[DFT (PBEsol)] MgCdHg₂Te₄ (magnesium cadmium mercury telluride) (space group #119): mean atomic volume = 27 Å^3/atom
[r2SCAN+D3(BJ)] CSe₂ (space group #136): mean atomic volume = 31 Å^3/atom
[DFT (PBEsol)] CrB-type NbB (space group #63), under uniaxial strain of -1% in the [100] direction: mean atomic volume = 11 Å^3/atom; vs observed: unstrained NbB (Cmcm): volume 11.39 Å³/atom (diffraction)
[RPA@PBEsol] Fe-Al compound FeAl (space group #166) (remark: not the ground state; doubtful: it includes the strain energy of another functional's geometry): relative energy vs. the Pnma polymorph = 82.55 meV/atom
[SG4] In₂GaBN₄ (space group #160): mean atomic volume = 12 Å^3/atom
[r2SCAN meta-GGA] ScPtCuTl (space group F-43m): mean atomic volume = 17 Å^3/atom
[MEAM (force field)] Fe-Ni compound Fe₇Ni₂ (space group #164): G_VRH = 67.79 GPa, aggregate Young's modulus Y (VRH) = 179.9 GPa, elastic constant C11 = 297.4 GPa, elastic constant C12 = 124.2 GPa, elastic constant C13 = 96.49 GPa, elastic constant C33 = 328.1 GPa
[DFT (PBEsol)] Cd₆ZnTe₇ (cadmium zinc telluride) (space group #160): mh* (harmonic average over directions) = 0.146 mₑ
[LDA (VWN)] CsNa2As (space group R3m) (remark: doubtful: it includes the strain energy of another functional's geometry): relative energy vs. the Pmmn polymorph = 33.06 meV/atom
[DFT-LDA] CrB₃ (chromium boride) (space group #166): density of states within about 0.2 eV of the Fermi energy = 0.366 states/eV per atom
[SOGGA11] Np (space group P4/nmm), +3.6% biaxial strain in the (001) plane: lowest zone-center optical phonon frequency (negative if imaginary) = 31.97 cm-1
[r2SCAN+D3(BJ)] InGa₂TeSe₂ (space group #156): mean atomic volume = 28 Å^3/atom
[DFT (PBEsol)] Pd-Fe-Co compound Pd₂Fe₂Co₃ (space group #160): D_calc = 9.849 g/cc, average nearest-neighbor distance = 2.487 Å, lattice parameter a = 2.604 Å, unit-cell edge length c = 43.19 Å, average distance from the Pd site to its 12 nearest neighbors = 2.658 Å
[LAK] Zr-Pt-Pd compound Zr₂Pt₃Pd₃ (space group #47): calculated energy gap = 0.0 eV
[PBEsol+SOC] MnN₂Se₂ (space group #12), up-up-down spin configuration (remark: doubtful): energy relative to the ferromagnetically initialized state = 0.930 meV per Mn atom
[WC] Pt-Ag compound Pt₅Ag (space group #65): formation energy = 0.0 eV per atom
[DFT (PBEsol)] Fe-Pb compound Fe₇Pb (space group #139): polycrystalline shear wave velocity = 2.630 km s⁻¹, elastic Debye temperature θD = 378.6 K
[DFT (PBEsol)] MgFe3O4 (space group Pm-3m), spins parallel: mean atomic volume = 10 Å^3/atom
[MACE-MPA-0 (machine-learned potential)] Ba-Li-Bi compound BaLiBi (space group #194), shear strain of +1.8% between the [0001] and [11̄00] directions: E_strain = 0.728 meV/atom, τ = 0.388 GPa
[HSE06 hybrid DFT] Hf2NbVO8F2 (space group Cm), at 2 GPa: calculated smallest direct gap = 4.682 eV
[vdW-DF2] PbCd₂SSe₂ (space group #44) (remark: without LO-TO splitting): highest phonon wavenumber at q = 0 (without LO–TO splitting) = 231 cm-1
[DFT (PBEsol)] Mg₃Sn₂Se₂Te₃ (space group #12): elastic Debye temperature θD = 250.6 K
[DFT (PBEsol)] InAl7As7P (space group Cm), at 2 GPa: mh* (harmonic average over directions) = 0.264 mₑ
[r2SCAN meta-GGA] CsBe₄Sb₃ (cesium beryllium antimonide) (space group #123): density of states within about 0.2 eV of the Fermi energy = 0.043 states/eV per atom, G_VRH = 21.63 GPa, aggregate Young's modulus Y (VRH) = 54.34 GPa, elastic constant C11 = 92.23 GPa, elastic constant C12 = 10.48 GPa, elastic constant C13 = 20.00 GPa